We ran LAK on fluorite-type NiSi2 and found that its volume is 13.3 Å³ per atom. As measured, it has a volume of 13.17 Å³/atom (diffraction). We ran GGA-PBE on α-Si3N4 (biaxial ε_∥ = -1%, (0001) plane) and found that its lattice constant a is 7.733 Å, its lattice constant c is 5.692 Å, its density is 3.161 g/cm³, its mean distance to the nearest neighbour is 1.733 Å, its shortest distance from N to its first shell of neighbours is 1.728 Å and its longest distance from N to its first shell of neighbours is 1.756 Å. Experimentally, unstrained Si3N4 (P31c) has a = 7.752, c = 5.619 Å. Experimentally, unstrained Si3N4 (α, P31c) has a density of 3.2 g/cm³ (300 K). When ZrHfPb2O6 (P4/mmm, no. 123) is calculated with r²SCAN (remark: doubtful), the hole mass (harmonic mean over directions) is 0.495 m_e. We ran DFT-LDA on Sc2Ge2Te5 (P-3m1, no. 164) (biaxially strained by -3% in the (0001) plane, cell otherwise fixed) (remark: without LO-TO splitting) and found that its highest zone-center phonon is 267 cm⁻¹. We ran HSE on Mg2STe (P3m1) and found that its computed smallest direct gap is 2.388 eV. When TiSiC2 (R3m) (+1% biaxial strain in the (0001) plane) is calculated with WC (remark: doubtful), the electron effective mass is 0.77 electron masses. When MoWNb2Se8 (Imm2, no. 44) (biaxially strained by +3% in the (010) plane, cell otherwise fixed) is calculated with r2SCAN+rVV10 (remark: doubtful), the density of states within about 0.4 eV of the Fermi level is 0.386 states/eV per atom. We ran GGA-PBEsol on PdPt2Fe (P4/mmm, no. 123) and found that its volume is 14.2 Å³ per atom. When KSbO3 (Fd-3m, no. 227) is calculated with GGA-PBEsol, the volume is 14.4 Å³ per atom. Measurements on KSbO3 (R-3) find a volume of 15.11 Å³/atom (diffraction). When RuCo (P3m1, no. 156) is calculated with DFT-LDA (remark: doubtful: it includes the strain energy of another functional's geometry), the formation energy is 0.19 eV per atom. We ran GGA-PBE on MnSrF4 (I4/mcm, no. 140) (remark: doubtful: the cell is unstable against strain in DFT) and found that its elastic constant C11 is 89.21 GPa, its elastic constant C12 is 32.44 GPa, its elastic constant C13 is 38.59 GPa, its elastic constant C33 is 118.8 GPa and its elastic constant C44 is -19.80 GPa. When ScGaO3 (R3m, no. 160) is calculated with mBJ, the hole mass (harmonic mean over directions) is 0.982 m_e. When ordered AlAs0.5Sb0.5 (R3m, no. 160) (-1.5% uniaxial deformation along [0001]) is calculated with GGA-PBEsol, the computed smallest direct gap is 0.433 eV. We ran GGA-PBEsol on Au3Sb (Pmm2, no. 25) and found that its density is 15.46 g/cm³, its mean distance to the nearest neighbour is 2.878 Å, its lattice constant a is 3.448 Å, its lattice constant b is 4.491 Å, its lattice constant c is 4.943 Å and its mean distance from the Au site to its 12 nearest neighbours is 3.027 Å. We ran GFN1-xTB (tight binding) on zincblende InN (biaxial ε_∥ = -4.5%, (001) plane) and found that its lowest optical phonon at the zone centre (negative if imaginary) is 439.0 cm⁻¹. When Pb2V3O9 (Cc, no. 9) is calculated with PBE+U, the volume is 14.4 Å³ per atom. In the lab, Pb2V3O9 (P1) shows a volume of 13.55 Å³/atom (293 K, diffraction).